Computed values

formula, space group, system, functional, remark, result, observed
GaCu2Te3 (101), Cc, -, r2SCAN, -, E_surf 0.42 J/m², -
Mn3Ca2O8, C2/m, -, r2SCAN, -, V/N 11.4 Å^3/atom, volume = 11.53 Å³/atom (diffraction)
AlInCu2S4 (110), I-4, -, r2SCAN, -, E_surf 0.58 J/m², -
Ga3RuBa (100), Pm-3m, -, PBEsol, -, E_surf 1.03 J/m², -
Pd4SiSb, Pnma, -, r2SCANh, -, computed band-gap energy 0.00 eV, -
MgZn4S5, I-4, (100) surface, r2SCAN, -, E_surf 0.73 J/m², -
Mo11Hf6RhO48, Cm, -, r2SCAN+rVV10, -, crystal density 5.03 g cm⁻³; energy relative to competing phases 66 meV per atom; cohesive energy (E_coh) 6.20 eV/atom, -
Cd2TeSe, P-4m2, P_Se, "the study of a defect (r2SCAN+rVV10, against HSE06's band edges)", -, ΔH_f of the defect at E_F = E_VBM + E_g/2 in its most favorable growth limit 0.72 eV, -
lithium beryllium silicate, Pc, element: Li, "r2SCAN+rVV10, harmonic", -, 1D u_rms(Li) at 298 K (r2SCAN) 0.097 Å, -
Fe5ZrSi3, P4/mmm, -, r2SCAN, -, formation energy from the elements -0.40 eV/atom, -
Nb3TiO6, R-3, -, r2SCAN, -, formation energy from the elements -2.80 eV/atom, -
CaTa2O6, Pm-3, -, HSE06, -, computed minimum vertical gap between the valence and conduction bands 3.99 eV; computed E_g (with SOC) 3.87 eV, CaTa2O6 (phase not stated): band gap = 4.0 eV
CoBe3, I4/mmm, (213) surface, r2SCAN, -, E_surf 2.74 J/m², -
praseodymium borate, Pnma, -, an optimally tuned hybrid (PBE-based), 4f levels left out, excess of the minimum direct energy gap over E_g as predicted by the optimally tuned hybrid 0.00 eV; tuned SR EXX fraction 32.0 %; position variance ⟨r²⟩ − ⟨r⟩² of the tuning Wannier function 1.11 Å², -
AlCu4Y (201), Cmmm, -, r2SCAN, -, E_surf 1.64 J/m², -
beta-iron(II) selenide, P4/nmm, -, r2SCAN+rVV10, -, total magnetic moment per atom 0.00 Bohr magnetons per atom, -
ZnSc2O, R-3m, -, r2SCAN, -, total magnetic moment per atom 0.00 Bohr magnetons per atom, -
MgAs2, I4_122, Zr_As, "r2SCAN, against HSE06's band edges", -, donor energy level below the bottom of the conduction band 0.73 eV; acceptor level above the VBM 0.76 eV; depth of the deepest CTL from the closest band edge 0.73 eV; defect PL peak position 0.59 eV; classical capture barrier height in the configuration coordinate diagram 0.47 eV, -
CoV6Si, Pm-3, -, r2SCAN, -, G-modulus 102 GPa; Young's modulus 263 GPa, -
InMg2CuSe4 (102), I-42m, -, r2SCAN, "on (102), next to In and Se", dissociative adsorption barrier of gas-phase H2 (r2SCAN) 0.833 eV; H2 dissociation barrier relative to the adsorbed molecule at the r2SCAN level 0.96 eV; r²SCAN transition state energy for dissociative chemisorption of H2 0.83 eV; r²SCAN co-adsorption energy of adjacent H2 fragments 0.26 eV, -
defect chalcopyrite In2HgTe4, -, -, G0W0 with spin-orbit coupling, -, computed band-gap energy 1.18 eV, "band gap = 0.86 eV (defect chalcopyrite, 298 K, structure assignment uncertain)"
MnMgSi2O6, C2/c, -, r2SCAN+U, -, V/N 11.4 Å^3/atom, -
Hg7HfAs16, P1, -, r2SCAN+rVV10, -, G-modulus 11 GPa; Young's modulus 31 GPa, -
Ni2EuSb2, I4/mmm, -, r2SCAN+rVV10, -, formation energy from the elements -0.61 eV/atom, -